Simulation summary

| Compound | Symmetry | System | Theory | Remark | Calculated band-gap energy [eV] | experiment |
|---|---|---|---|---|---|---|
| zinc-blende aluminum arsenide | - | under biaxial strain of -0.75% in the (110) plane | GW (G₀W₀@LDA) | - | 1.82 | unstrained AlAs (F-43m): band gap 2.16 eV (298 K) |
| CaPt5 intermetallic | P6/mmm | - | LAK | - | 0.00 | - |
| NbGa3 | I4/mmm | -0.75% biaxial strain in the (001) plane | LDA | - | 0.00 | - |
| cubic zinc sulfide | - | at 7.5 gigapascals | GW (G₀W₀@PBE) | - | 3.77 | ZnS (sphalerite, F-43m) at ambient pressure: band gap 3.6 eV (at Γ) |
| potassium cadmium antimonide K4CdSb2 | R-3m | with the lattice vectors of K4CdAs2 | LAK | - | 1.42 | - |
| B3AlN4 | P3m1 | - | r²SCANh | - | 4.87 | - |
| wurtzite silicon carbide | - | at 20 gigapascals | GW (G₀W₀@PBE) | - | 3.03 | SiC (2H, P63mc) at ambient pressure: band gap 3.3 eV |
| AgAl intermetallic | P3m1 | - | PBEsol | - | 0.00 | - |
| MgO | Fm-3m | at 1.5 GPa | HSE06@PBE | - | 6.57 | MgO (rock salt, Fm-3m) at ambient pressure: band gap 7.7 eV |
| calcium copper nitride CaCuN | P63/mmc | - | HSE06 | - | 0.65 | - |
| half-Heusler TiNiGe | F-43m | at 6 gigapascals | PBE0 | doubtful: the run may have ended in a false, metastable or unconverged electronic or spin state | 1.50 | - |
| B1 aluminum nitride | - | - | PBE | - | 4.56 | AlN (P63mc): band gap 5.9 eV |
| SiGe | P-6m2 | under biaxial strain of +2.4% in the (0001) plane | GFN1-xTB (tight binding) | - | 0.23 | Si0.5Ge0.5 (alloy, amorphous): optical gap 1.43 eV (film, hydrogenated a-Si,Ge:H, about 50 at.% Ge, magnetron sputtered, Tauc plot) |
| Zr2TiC3 | P-3m1 | - | vdW-DF2 | - | 0.00 | - |
| AlBAs2 | P-4m2 | - | PBEsol0 | - | 1.93 | - |
| 2H-tin disulfide | P-3m1 | under biaxial strain of +0.5% in the (0001) plane | PBE+D3(BJ) | - | 1.15 | SnS2 (P-3m1): band gap 2.22 eV (single crystal, n-type, grown by chlorine vapor transport) |
| aluminum hydride (AlH3) | R-3c | - | HSE06@PBE | - | 3.63 | optical gap 3.72 eV (powder, UV-vis diffuse reflectance absorption edge) |
| MgAgSb | F-43m | at 1.5 GPa | r²SCAN | - | 0.00 | MgAgSb (I-4c2) at ambient pressure: band gap 0.16 eV (estimate from experiment) |
| Mg2TiSiO6 | R3 | - | HSEsol | - | 5.20 | - |
| rutile-type silica | - | at 2 gigapascals | B3LYP | - | 7.95 | SiO2 (P42/mnm) at ambient pressure: optical gap 8.75 eV (single crystal, 290 K, optical absorption threshold) |
| AlGa3P4 | P-43m | - | HSE06 | - | 2.27 | - |
| strontium palladium silicide SrPd2Si2 | I4/mmm | - | LDA | - | 0.00 | - |
| rutile rhodium dioxide | - | - | PBEsol+SOC | - | 0.00 | - |
| cubic rubidium selenide | - | under biaxial strain of +1.5% in the (001) plane | PBE+D3(BJ)+SOC | - | 1.71 | - |
| Ca2PI | R-3m | at 8 GPa | r²SCAN+D4 | - | 1.46 | - |
| rock-salt SrS | Fm-3m | - | LDA | - | 2.14 | band gap 4.3 eV (face-centred cubic) |
| tin silicide Sn5Si3 | P-43m | - | HSEsol | - | 0.35 | - |
| rock-salt CaTe | Fm-3m | -3% biaxial strain in the (111) plane, other dimensions held | TPSS | - | 1.37 | unstrained CaTe (Fm-3m): optical gap 4.1 eV |
| TiRuAl2 intermetallic | F-43m | - | r²SCAN | - | 0.62 | - |
| Al2BP3 | I-4m2 | under uniaxial strain of -1% in the [100] direction | HSE06 | - | 1.53 | - |
| PtAg2 | P-3m1 | - | optB88-vdW | - | 0.00 | - |
| CaHg intermetallic | R-3m | - | PBEsol | - | 0.00 | CaHg (B2 (CsCl type), Pm-3m): band gap 0 eV (a metal, no gap) |